Q: What does DFT (r2SCAN) give for Mg2MnO8V2 (space group C2/c)?
A: The highest spin magnetic moment among all atomic sites is 4.410 μB.

In the lab, Ni (Fm-3m) shows an ordered moment of 0.62 μB (for Ni, neutron scattering).
Task: estimate the vdW-DF-cx result for hcp Ni (space group P63/mmc) (spins alternating (11-20) planes).
Answer: highest spin magnetic moment among all atomic sites 0.000 μB